First-principles data

crystal & symmetry & method & result & experiment \\
\hline
O2 Pb1 & P-3m1 & HSE06+D3 & calculated E_g (direct) 1.84 eV; theoretical density 9.38 g/cm3 & O2 Pb1 (plattnerite, P42/mnm): density = 9.375 g/cm³ (given as specific gravity) \\
La1 N1 S1 Zn1 & P6_3mc & HSE06 hybrid DFT & magnetic moment per atom 0.00 μ_B/atom & - \\
monoclinic double perovskite Sr2LuTaO6 & - & r2SCAN meta-GGA & static relative permittivity 27.1 & - \\
As1 Eu1 Li1 & P6_3/mmc & r2SCAN meta-GGA & largest local moment 6.87 μB; magnetisation μ_0M 1.22 T; absolute spin polarisation at the Fermi level 100 %; FM stabilisation energy against the most favourable competing order 13 meV per magnetic atom & - \\
Cu1 P3 Zr5 & Amm2 & r2SCAN meta-GGA & theoretical density 6.48 g/cm3; energy relative to competing phases 124 meV atom⁻¹; cohesive energy (E_coh) 5.78 eV/atom; DOS at the Fermi level 0.44 per eV per atom & - \\
C15 LuFe2 & Fd-3m & r2SCAN meta-GGA & formation energy from the elements -0.06 eV/atom & - \\
Bi1 I1 S1 & C2/m & r²SCAN+D4 & formation energy from the elements -0.48 eV/atom & Bi1 I1 S1 (Pnma): formation enthalpy = -121.2 kJ/mol (powder, 298 K, EMF with an ionic-liquid electrolyte) \\
Pt2 Sb1 & I4/mcm & r2SCAN meta-GGA & formation energy from the elements -0.20 eV/atom & - \\